MACE-MPA-0 (machine-learned potential) run on H8NC3Cl in P21/c finished: volume = 10.5 Å³ per atom; vs measured: volume 9.42 Å³/atom (296 K, diffraction)
r²SCAN run on GaB2P2Sb in P3m1 finished: formation energy = -0.02 eV per atom
PET-MAD-S 1.6 (machine-learned potential) run on Ga10N8AsP in C222 finished: shear modulus (Hill average) = 75.28 GPa, Young's modulus (Hill average) = 193.9 GPa, Poisson's ratio (Hill average) = 0.288, Vickers hardness (empirical estimate) = 11.37 GPa, longitudinal speed of sound in a polycrystal = 6.575 km/s, transverse speed of sound in a polycrystal = 3.589 km/s
r²SCAN run on NiGaPb2O6 in R3 finished: magnetic moment = 0.26 μB per atom
r²SCAN run on NaMg2InSe4 in Aem2 (remark: doubtful) finished: hole mass (harmonic mean over directions) = 2.220 m_e
r²SCAN run on TiCo5As in P4/mmm (remark: doubtful) finished: magnetic moment = 0.55 μB per atom
PBEsol run on SnPdTe3Se in P3m1, +1.5% biaxial (0001) strain at constant perpendicular cell length finished: density of states within about 0.2 eV of the Fermi level = 0.457 states/eV per atom, energy relative to the unstrained cell = 5.033 meV/atom, mean in-plane stress, positive in tension = 2.043 GPa
PBEsol+DMFT run on Hf6NiGa2 in P-62m, -1.5% [0001] uniaxial strain, lateral dimensions fixed finished: largest lasting moment of a d shell in the paramagnet = 0.000 μB, largest instantaneous moment of a d shell = 1.066 μB, mass enhancement of the quasiparticles = 1.012
PBEsol run on W3Pt in Pm-3n finished: volume = 15.5 Å³ per atom
PET-MAD-S 1.6 (machine-learned potential) run on BaSrAu2Sn in Imm2, Imm2 order with 47% unlike pairs finished: shear modulus (Hill average) = 17.79 GPa, Young's modulus (Hill average) = 47.30 GPa, highest zone-centre vibration of the computed cell = 127.2 cm⁻¹, energy relative to the Imm2 order with 100% unlike pairs = -4.941 meV/atom, Poisson's ratio (Hill average) = 0.329, longitudinal speed of sound in a polycrystal = 2.870 km/s
PBEsol run on ZrTiN2 in P2/m finished: volume = 10.7 Å³ per atom
PBEsol run on Nd2S2Te in I4/mmm finished: volume = 26.5 Å³ per atom; vs measured: Nd2S2Te (P-3m1): volume 28.33 Å³/atom (diffraction)
PBEsol run on BaPbCu2Se2F2 in P4mm finished: theoretical smallest direct gap = 1.233 eV
PBE0 run on KAuSe2O8 in P-1 finished: theoretical band gap = 4.61 eV
AM05 run on PbMgS2 in P3m1 finished: theoretical smallest direct gap = 1.761 eV
PBEsol run on lead zirconate titanate 50/50 (Pb2ZrTiO6) in Pmm2, +1.5% biaxial (001) strain at constant perpendicular cell length (remark: doubtful) finished: electron effective mass = 1.08 electron masses